As2Ga6P3Sb in Cm was studied in MS-PBEl, where its mean atomic volume equals 22.8 Å³ per atom. Within r2SCAN, Zr4In2BN in P-3m1 is found to have a mean atomic volume of 18.6 Å³ per atom. rhombohedral BaBiO3 in R-3 (+0.75% biaxial strain in the (11-20) plane) was studied in r2SCAN, where its mean atomic volume equals 16.6 Å³ per atom. In the lab, unstrained BaBiO3 (R-3) shows a volume of 16.52 Å³/atom (diffraction). Br2FLa in P63/mmc (uniaxial ε_[11-20] = +1.5%, ε⊥ = 0) was studied in HSE06+D3, where its calculated bandgap energy equals 5.12 eV. Po2Rb3Se2Ta in Fmm2 was studied in PBEsol, where its mean atomic volume equals 40.1 Å³ per atom. Within PBEsol, GaGe3Ti2 in Amm2 is found to have a Debye temperature from elastic constants of 476.5 K. Within HISS, ScSi2 in P21/m is found to have a density of states within about 0.4 eV of the Fermi energy of 0.304 states/eV per atom. AsB2P in P-4m2 was studied in HSE06, where its calculated bandgap energy equals 1.81 eV. Within PBEsol, fcc Ir (+0.8% equibiaxial strain in (111)) is found to have a mean atomic volume of 14.2 Å³ per atom. Experiment gives unstrained Ir (Fm-3m) a volume of 14.15 Å³/atom (diffraction). BaPdSiGe2 in I4mm (+2% biaxial strain in the (100) plane) was studied in HSE06, where its mean atomic volume equals 21.4 Å³ per atom. GaAlIn2NAs3 in Pmm2 was studied in r2SCAN, where its softest optical mode frequency at q = 0 (negative if unstable) equals -47.82 cm-1. ordered Mo0.5W0.5Au5 in C2/m was studied in r2SCAN, where its formation enthalpy equals 0.30 eV atom⁻¹. Within PET-OMat-S (machine-learned potential), Ag4Au in I4/m (P = 10 GPa) (remark: without LO-TO splitting) is found to have a top zone-centre optical mode of 175 cm-1. HfO2 in Pca21 (-2% equibiaxial strain in (001)) was studied in r2SCAN, where its softest optical mode frequency at q = 0 (negative if unstable) equals 128.7 cm-1, its Tr(κL)/3 at 300 K equals 14.69 W/(m·K) and its average κL at 300 K (isotopically pure) equals 14.75 W/(m·K). In experiments on unstrained HfO2 (monoclinic, P21/c), the thermal conductivity is 1.67 W/(m K) (311 K). Within PBEsol, MgPt2Al in I4/mmm is found to have a ρ0λ averaged over transport directions of 11.82 10⁻¹⁶ Ω m², a basal-plane ρλ of 17.91 10⁻¹⁶ Ω m², a ρ0 × λ (∥ c) of 7.034 10⁻¹⁶ Ω m², a Poisson's ratio νH in the Hill approximation of 0.327, a speed of sound (longitudinal, polycrystalline) of 4.593 km s⁻¹ and a transverse sound velocity vt of the polycrystalline aggregate of 2.331 km s⁻¹. 3R-CuO2Sc (uniaxial ε_[0001] = -3.6%, ε⊥ = 0) was studied in PET-MAD-S 1.6 (machine-learned potential), where its strain energy equals 22.05 meV atom⁻¹ and its σ (uniaxial, tension positive) equals -15.81 GPa.